DFT results

When I₄TeW₃ (P1̄, #2) is calculated with r2SCAN+D4, the total magnetic moment per atom is 0.00 μB per atom.
We ran r2SCAN on Ca₂In₂RhRu (P2₁/m, #11) (non-spin-polarized) and found that its rigidity modulus is 27 GPa and its Young's modulus is 74 GPa.
When HLiMn₂S₂ (I4̄m2, #119) is calculated with r2SCAN, the maximum atomic magnetic moment μ_max is 3.67 Bohr magnetons, the magnetization is 0.00 T and the magnetic energy difference ΔE = E_other − EFM (lowest-energy other order) is -395 meV per magnetic atom.
We ran r2SCAN on CoNiTi₂ (Fm3̄m, #225) and found that its theoretical density is 6.61 g cm⁻³, its formation energy ΔEcp relative to the most competing phases is 49 meV/atom, its cohesive energy (E_coh) is 5.04 eV/atom and its total density of states (TDOS) at EF is 0.79 per eV per atom.
We ran r2SCAN+U+rVV10 on Cl₅Cs₂Fe (P4/mmm, #123) and found that its maximum atomic magnetic moment μ_max is 4.03 Bohr magnetons, its magnetization is 0.00 T and its magnetic energy difference ΔE = E_other − EFM (lowest-energy other order) is -96 meV per magnetic atom.
We ran r2SCAN on AuBa₃ (R3̄, #148) and found that its volume per atom is 55.4 A^3/atom.
Measurements on GeIr (Pnma) find a band gap of 0 eV (a metal, no gap). When GeIr (P6₃mc, #186) is calculated with r2SCAN, the calculated band gap is 0.00 eV.
When Cr₂KMnS₅ (C2/m, #12) is calculated with r2SCAN, the maximum atomic magnetic moment μ_max is 3.54 Bohr magnetons, the magnetization is 0.00 T, the Fermi-level spin polarization magnitude is 0.0 % and the magnetic energy difference ΔE = E_other − EFM (lowest-energy other order) is -21 meV per magnetic atom.
When CrMnO₄ (Pca2₁, #29) is calculated with r2SCAN+U, the formation energy per atom is -1.89 eV/atom.
When CdNi₃O₆ (R3, #146) is calculated with PBE, the volume per atom is 10.2 A^3/atom.
When Co₂S₃ (R3̄c, #167) is calculated with r2SCAN+rVV10, the total magnetic moment per atom is 0.00 μB per atom.
We ran HSE06 on sulvanite-type Cu₃NbTe₄ and found that its calculated direct gap Eg^dir is 2.08 eV, its theoretical density is 6.04 g cm⁻³ and its formation energy ΔEcp relative to the most competing phases is -102 meV/atom.
We ran r2SCAN+U on FeCrO3 (R-3) and found that its formation energy per atom is -2.03 eV/atom.
We ran HSE06 on AgAsBr₆Cs₂ (P4mm, #99) and found that its calculated band gap is 0.60 eV.
When Ga₂Hf₃ (P4/mbm, #127) is calculated with r2SCAN, the formation energy per atom is -0.52 eV/atom.
When Pb₂Rh₃Tl₄ (I4/mcm, #140) is calculated with r2SCAN, the calculated band gap is 0.00 eV.
When NaO₂V (R3̄m, #166) is calculated with r2SCAN, the volume per atom is 10.3 A^3/atom.
When F₄Te₄Zr₃ (P3m1, #156) is calculated with r2SCAN+D4, the total magnetic moment per atom is 0.00 μB per atom.
When Ca2MgWO6 (P21/c) is calculated with HSE06, the formation energy per atom is -2.80 eV/atom.
We ran r2SCAN on BeCaF₄ (I4₁/a, #88) and found that its theoretical density is 3.20 g cm⁻³, its formation energy ΔEcp relative to the most competing phases is 12 meV/atom and its cohesive energy (E_coh) is 5.46 eV/atom.
When Cl₅CoFe (C2/m, #12) is calculated with r2SCAN+U, the theoretical density is 2.94 g cm⁻³ and the formation energy ΔEcp relative to the most competing phases is 21 meV/atom.
We ran HSE06 on double perovskite Ba₂NaO₆Os and found that its calculated band gap is 1.12 eV.
When Hg₃Rb₂Te₄ (Ibam, #72) is calculated with HSE06, the calculated band gap is 1.94 eV.
When Be₅N₄Zn (P3̄m1, #164) is calculated with r2SCAN, the theoretical density is 3.67 g cm⁻³, the formation energy ΔEcp relative to the most competing phases is 78 meV/atom and the cohesive energy (E_coh) is 4.91 eV/atom.
When AlLiSi (F4̄3m, #216) is calculated with PBE, the theoretical density is 1.95 g cm⁻³, the formation energy ΔEcp relative to the most competing phases is 138 meV/atom and the cohesive energy (E_coh) is 3.28 eV/atom.
When CoSO₃·H₂O (P2₁/c, #14) is calculated with r2SCAN+rVV10, the total magnetic moment per atom is 0.00 μB per atom.
When BeBrF (Pnma, #62) is calculated with r2SCAN+rVV10, the formation energy per atom is -2.32 eV/atom.
We ran r2SCAN+U on KO₅V₄ (P1, #1) and found that its total magnetic moment per atom is 0.00 μB per atom.
We ran r2SCAN on Zr3TiO8 (I-42m) and found that its calculated direct gap Eg^dir is 3.99 eV.
We ran r2SCAN on Mn2MoSn (I4/mmm) and found that its theoretical density is 8.50 g cm⁻³, its cohesive energy (E_coh) is 3.77 eV/atom and its total density of states (TDOS) at EF is 0.355 per eV per atom.
We ran r2SCAN+rVV10 on Pb(OH)2·H2O (P4bm) and found that its formation energy per atom is -1.03 eV/atom.
When CsTlP2S6 (C2) is calculated with r2SCAN+rVV10, the theoretical density is 3.69 g cm⁻³ and the cohesive energy (E_coh) is 3.49 eV/atom.